Compound, Symmetry, System, measured, Theory, Remark, Longitudinal speed of sound in a polycrystal [km/s], Transverse speed of sound in a polycrystal [km/s], Elastic Debye temperature [K]
IrSn2, "Fm-3m, cubic", -, -, CHGNet 0.3.0 (machine-learned potential), -, 3.298, 0.669, 81.28
L12 FeCu3, -, -, -, EAM (force field), not the ground state, 4.631, 2.172, 318.6
Li2NaPb, "Fm-3m, cubic", -, -, MACE-MPA-0 (machine-learned potential), -, 3.463, 2.072, 243.3
Ta6AlSb, "Pm-3, cubic", -, -, PET-OMAD-S (machine-learned potential), -, 4.426, 2.342, 299.9
IrP3 (iridium triphosphide), "Im-3, cubic", on the lattice of IrAs3, -, PET-OMat-S (machine-learned potential), -, 5.354, 3.607, 432.6
MoCoSi, "F-43m, cubic", -, -, SevenNet-0 (machine-learned potential), -, 5.483, 1.851, 259.6
L12 MnZn3, Pm-3m, -, -, DFT-r2SCAN, not the ground state; doubtful, 4.462, 2.418, 334.6
Mo3Co, Pm-3n, -, -, PET-OMat-S (machine-learned potential), -, 6.103, 3.124, 427.4
galena (lead sulfide), -, -, "longitudinal speed of sound 3460 m/s (NaCl type), transverse speed of sound 1900 m/s, or 1.9 km/s (300 K, ultrasonic pulse-echo), Debye temperature 227 K (cubic, single crystal)", DFT-PBEsol, -, 3.676, 2.070, 232.7
La3Al, "Pm-3m, cubic", on the lattice of La3Sn, "unstrained La3Al (Pm-3m): Debye temperature 160 K (single crystal, calorimetric, T^3 term of the low-temperature heat capacity in 5 T)", PET-OMat-S (machine-learned potential), -, 3.017, 1.665, 173.9
HScO2, "Pa-3, cubic", -, -, PET-OMat-S+D3(BJ) (machine-learned potential), -, 8.813, 4.794, 770.1
FeCo3, "Pm-3m, cubic", -, -, MEAM (force field), -, 6.171, 3.141, 466.5
Ta3TiP4, Pm-3m, -, -, PET-OMat-S (machine-learned potential), -, 5.413, 2.834, 374.3
alpha-chromium, -, -, "longitudinal speed of sound 6608 m/s (293 K), transverse speed of sound 4.03 km/s (polycrystal, 293 K), Debye temperature 610 K", PET-OMat-S (machine-learned potential), -, 6.957, 3.976, 581.5
diamond cubic Si, Fd-3m, -, "longitudinal speed of sound 9 km/s (293 K), transverse speed of sound 5.41 km/s, Debye temperature 625 K (approximate value)", SCC-DFTB (tight binding), -, 8.869, 5.199, 628.6
NbO (niobium monoxide), "Pm-3m, cubic", -, "Debye temperature 657 K (ordered defect NaCl, calorimetric, extrapolated to 0 K)", PET-OMat-S (machine-learned potential), -, 7.634, 4.229, 597.9